Computed values

| crystal | space group | case | experiment | functional | lattice constant a [angstrom] | lattice parameter b [angstrom] | c-axis length [angstrom] | theoretical density [g/cm^3] | ⟨d_NN⟩ [angstrom] | shortest Bi–X distance (X in the first shell) [angstrom] |
|---|---|---|---|---|---|---|---|---|---|---|
| NbBi2O6 | Pbca | at 5 GPa | NbBi2O6 (Pbca): a = 5.426, b = 16.656, c = 5.428 Å (295 K, diffraction, on the paper's own axes) | r2SCAN | 5.354 | 5.303 | 16.21 | 8.759 | 2.083 | 2.234 |